Calculated properties

compound, symmetry, system, theory, result, lab value
NiPdAg2O4, P2/m, -, BEEF-vdW, mean atomic volume 13.3 Å^3/atom, -
anticotunnite lithium oxide, -, "(001) biaxial strain, ε∥ = +2.4%, ε⊥ = 0", r²SCAN, εs 16.7, "Li2O (Fm-3m): static permittivity 8.06 (by infrared reflectivity, on a single crystal)"
MnIr2, Cmmm, -, GGA-PBEsol, D(E) averaged from about 0.2 eV below to about 0.2 eV above EF 1.013 states/eV per atom; near-EF spin polarization 8.67 %; maximum site-projected spin moment 2.120 μB, -
Al₂Na₅, "R3̄m, No. 166", -, HSE, computed energy band gap 0.00 eV, -
InSbSn, "F4̄3m, No. 216", -, GGA-PBEsol, lowest optical phonon frequency at Γ (imaginary shown as negative) 71.06 1/cm, -
In₂N₅PSi₂Sr₂, "P1, No. 1", -, HLE17, electron effective mass 0.34 m₀, -
Cu₄KNb₂S₈Tl, "Pm, No. 6", "(100) biaxial strain, ε∥ = +2%, ε⊥ = 0", HSE, computed energy band gap 2.52 eV, -
RhCu2Sn, C2/m, -, r²SCAN, D(E) averaged from about 0.4 eV below to about 0.4 eV above EF 0.436 states/eV per atom; maximum zone-centre vibrational frequency of the computational cell 225.3 1/cm, -